First-principles data

tetragonal La2CoO4 (I4/mmm), no spin / DFT-PBEsol / volume: 12.7 Å^3/atom; vs lab value: La2CoO4 (Cmce): volume 13.50 Å³/atom (diffraction)
tetragonal TiS$_{2}$ (titanium disulphide) (P4$_{2}$/nmc), at a pressure of 4 GPa / DFT-PBEsol / volume: 16.9 Å^3/atom; vs lab value: TiS2 (C2/m) at ambient pressure: volume 39.12 Å³/atom (diffraction)
monoclinic GeSi$_{3}$C$_{6}$ (Cm), -1% (001) biaxial strain / DFT-PBE / volume: 9.7 Å^3/atom
hexagonal Mg$_{4}$SrBa (P6$_{3}$mc) / r²SCAN+rVV10 / volume: 32.2 Å^3/atom
trigonal SiSn (P3m1) / SevenNet-0 (machine-learned potential) / volume: 27.7 Å^3/atom
orthorhombic Nb$_{2}$HfPb$_{3}$O$_{9}$ (Cmmm), +2.4% (001) biaxial strain / DFT-r2SCAN / volume: 14.0 Å^3/atom
monoclinic In$_{4}$P$_{2}$AsSb (Cm) / PET-MAD-S 1.6 (machine-learned potential) / volume: 28.5 Å^3/atom
orthorhombic Re$_{2}$YSiC (Cmcm), -2% (001) biaxial strain / SevenNet-0 (machine-learned potential) / volume: 15.5 Å^3/atom
monoclinic Ta$_{2}$ScYO$_{8}$ (C2) / MACE-MPA-0 (machine-learned potential) / volume: 12.0 Å^3/atom
tetragonal Cd$_{2}$SnTe$_{3}$ (I4/mmm) / PET-OMAD-S (machine-learned potential) / volume: 28.1 Å^3/atom
monoclinic W$_{2}$S$_{3}$Se (Cm), at a pressure of 1 GPa / PET-OMat-S+D3(BJ) (machine-learned potential) / volume: 17.9 Å^3/atom
hexagonal InAgAu$_{2}$ (P-6m2) / DFT-PBE / volume: 19.4 Å^3/atom
rhombohedral Ga$_{7}$Cs (R-3m), -1.5% [1-100] uniaxial strain / DFT-PBEsol / volume: 22.8 Å^3/atom; vs lab value: unstrained Ga7Cs (R-3m): volume 22.97 Å³/atom (diffraction)
SnS2 (Fd-3m) / PET-OMat-S (machine-learned potential) / volume: 24.2 Å^3/atom
orthorhombic Fe$_{4}$Li$_{4}$PAs$_{3}$ (Amm2) / MACE-MPA-0 (machine-learned potential) / volume: 14.2 Å^3/atom
tetragonal NbTi$_{4}$N$_{5}$ (I4/m), -3% (001) biaxial strain / DFT-PBE / volume: 9.4 Å^3/atom
orthorhombic PbBeCTe (I2$_{1}$2$_{1}$2$_{1}$) / PET-MAD-S 1.6 (machine-learned potential) / volume: 24.1 Å^3/atom
tetragonal CoRuMoTi$_{3}$ (P4mm) / MACE-MPA-0 (machine-learned potential) / volume: 14.5 Å^3/atom
orthorhombic AlB$_{3}$N$_{4}$ (Imm2) / GFN1-xTB (tight binding) (remark: doubtful: it relaxed to a cell whose proportions differ from the given one's by over 8%) / volume: 11.6 Å^3/atom
shcherbinaite (divanadium pentoxide) / MACE-MPA-0+D3(BJ) (machine-learned potential) / volume: 13.1 Å^3/atom; vs lab value: volume 12.91 Å³/atom (diffraction)
trigonal Zn$_{2}$MgTe$_{3}$ (P3m1) / SevenNet-l3i5 (machine-learned potential) / volume: 31.2 Å^3/atom
tetragonal caesium superoxide (I4/mmm), at a pressure of 2 GPa / MACE-MPA-0 (machine-learned potential) / volume: 22.4 Å^3/atom; vs lab value: CsO2 (I4/mmm) at ambient pressure: volume 24.55 Å³/atom (diffraction)
wurtzite zinc monoselenide, +0.75% (0001) biaxial strain / rSCAN / volume: 22.8 Å^3/atom; vs lab value: unstrained ZnSe (P63mc): volume 22.39 Å³/atom (diffraction)
hexagonal Co$_{3}$Ta$_{3}$Ge$_{2}$Si (P-6) / SevenNet-l3i5 (machine-learned potential) / volume: 14.0 Å^3/atom